compound & symmetry & measured & method & remark & ΔEf [eV/atom] \\
\hline
Zr2TaSi2 & P4/mbm, tetragonal & - & r²SCAN+SOC & - & -0.89 \\
GaAlNP & Pmn21 & - & DFT-PBEsol & - & -0.46 \\
TlInCl6 & C2, monoclinic & - & rev-vdW-DF2 & - & -1.03 \\
ZrPtGa2 & Pnma & - & DFT-HSE06 & doubtful: it includes the strain energy of another functional's geometry & -0.91 \\
RhCu5Al6 & Cmmm, orthorhombic & - & DFT-r2SCAN & - & -0.40 \\
ScMoO2 & R-3m, rhombohedral & - & DFT (LDA) & doubtful: it includes the strain energy of another functional's geometry & -2.41 \\
Sc4CSeS2 & Cmmm, orthorhombic & - & DFT-PBEsol & - & -1.69 \\
Cu3SbTe3Se & Cm & - & SG4 & doubtful: it includes the strain energy of another functional's geometry & -0.02 \\
Ag8In & I4/mmm, tetragonal & - & PET-OMat-S (machine-learned potential) & - & -0.04 \\
Cd4O2TeSe & I-4, tetragonal & - & DFT-PBEsol & - & -0.69 \\
InPd4Sb3 & Imm2, orthorhombic & - & DFT-HSE06 & doubtful: it includes the strain energy of another functional's geometry & -0.62 \\
CaPb & P4/mmm, tetragonal & formation enthalpy -28.6 kcal/mol, or -0.62 eV/atom (298 K) & DFT-PBEsol & - & -0.57 \\
ZrNiB4 & Cmmm, orthorhombic & - & PET-OMat-S (machine-learned potential) & - & -0.58 \\
Ru4NiAl5 & C2/m, monoclinic & - & r²SCAN+rVV10 & doubtful: it includes the strain energy of another functional's geometry & -0.74 \\
Sr2NiO3Cl & P4/nmm & - & r²SCAN+rVV10 & doubtful: it includes the strain energy of another functional's geometry & -2.42 \\
Ge3Sn2Pb3 & Fmm2 & - & DFT-PBEsol & - & 0.20 \\
Sn5SSe4 & I4/mmm, tetragonal & - & r²SCAN+rVV10 & - & -0.45 \\
Pd2CuAl3 & P4/mmm & - & DFT-HSE06 & doubtful: it includes the strain energy of another functional's geometry & -0.78 \\
Rb2RuI6 & Fm-3m, cubic & - & MACE-MPA-0 (machine-learned potential) & - & -0.87 \\
TaNb2 & Cmmm & - & r²SCAN-L & doubtful: it includes the strain energy of another functional's geometry & 0.00 \\
Pd7CuP2 & I4/mmm, tetragonal & - & DFT (LDA) & doubtful: it includes the strain energy of another functional's geometry & -0.34 \\
La6AlSb2 & P-62m, hexagonal & - & DFT-HSE06 & doubtful: it includes the strain energy of another functional's geometry & -0.79 \\
Cu3AsSe4 & P-43m, cubic & Cu3AsSe4 (I-42m): formation enthalpy -146.3 kJ/mol (powder, 298 K, EMF) & DFT (LDA) & - & -0.12 \\
Ga5N2P2Sb & R3m, rhombohedral & - & BEEF-vdW & doubtful: it includes the strain energy of another functional's geometry & -0.03 \\